Computed values

VBe₂N₃ (space group Cmc2₁) | evGW0 | theoretical electronic band gap 3.3 eV
CaCdSi (space group F-43m) | r2SCAN+rVV10 | heat of formation -0.4 eV atom⁻¹
Ag₁₁ScLi₂B₄ (space group P3̄m1) | r2SCAN | shear modulus 38 GPa | Young's modulus of elasticity 98 GPa
PdCl2 (space group P21/c) | r2SCAN | shear modulus 9 GPa | Young's modulus of elasticity 24 GPa
V₂Nb₂SrO₁₁ (space group Cc) | r2SCAN | theoretical electronic band gap 2.8 eV; vs experiment: V2Nb2SrO11 (Cm): band gap 2.01 eV (powder, UV-vis diffuse reflectance)
tetragonal perovskite TiBaO₃ | r2SCAN+rVV10 with independent particles and HSE06's gap, where absorption reaches 1 per μm (remark: by direct transitions alone, 0.39 eV above the indirect gap) | optical absorption edge taken at α = 1 μm⁻¹ 3.71 eV
WBe₃N₄ (space group P4̄3m) | r2SCAN | net magnetic moment μ 0.0 μ_B/atom
V₂TaSi₆ (space group C222) | revTPSS | D_calc 6.36 g cm⁻³ | electronic density of states at the Fermi level N(E_F) 0.53 per eV per atom